Computed values

monoclinic TaTi2 (P21/m, monoclinic), Ti-site Nb (Nb(Ti)) (site 1 of 8), 1 in 32 by DFT (r2SCAN) → energy of substitution 0.0 eV
YNiSn (P-62m), (10-10) surface, 18.7 Å film by DFT-PBEsol → average DOS within approximately ±0.2 eV of the Fermi level 0.562 states/eV per atom
tetragonal Fr2I4Sn (I4/mmm, tetragonal) by hybrid DFT (HSE06) → volume 55 Å³ per atom
tetragonal CoFe3Pt4 (P4/mmm, tetragonal), (110) surface plane, 9.5 Å film by DFT (r2SCAN) → average DOS within approximately ±0.2 eV of the Fermi level 0.749 states/eV per atom, spin polarization near the Fermi level -52.81 %, max. atomic spin moment ms 3.459 μB
rhombohedral Bi2Cs5Cu (R-3m, rhombohedral) by DFT (r2SCAN) → E_f -0.4 eV per atom
orthorhombic Cu3NiPt (Imm2, orthorhombic), (110) surface plane, 4.2 Å film by hybrid DFT (HSE06) → work function φ 5.1 eV
tetragonal CaMnNiP2 (I-4m2, tetragonal) by DFT-PBEsol → volume 14 Å³ per atom
SrCo2C2 (I4/mmm), Ni substituting for Co, 1 in 10 by DFT-PBEsol → energy of substitution 0.6 eV
Ni2CuAl4 (Amm2) by DFT (r2SCAN) → E_f -0.4 eV per atom
Ca2CrTaO6 (C2/m) by WC (remark: not the ground state) → max. atomic spin moment ms 2.603 μB
monoclinic AlAs8BGa6 (Pm, monoclinic), neutral B-on-As antisite defect (B(As)) (site 7 of 8), 32-atom cell, from the pure elements by MACE-MPA-0+D3(BJ) (machine-learned potential) → formation energy E_f 2.2 eV
orthorhombic germanium disulfide (Fdd2, orthorhombic) by hybrid DFT (HSE06) → unit cell dimension a 10.95 angstrom, cell parameter along the b axis 22.79 angstrom, cell length c 8.325 angstrom [measured: a = 11.66, b = 22.34, c = 6.86 Å (diffraction, on the paper's own axes)]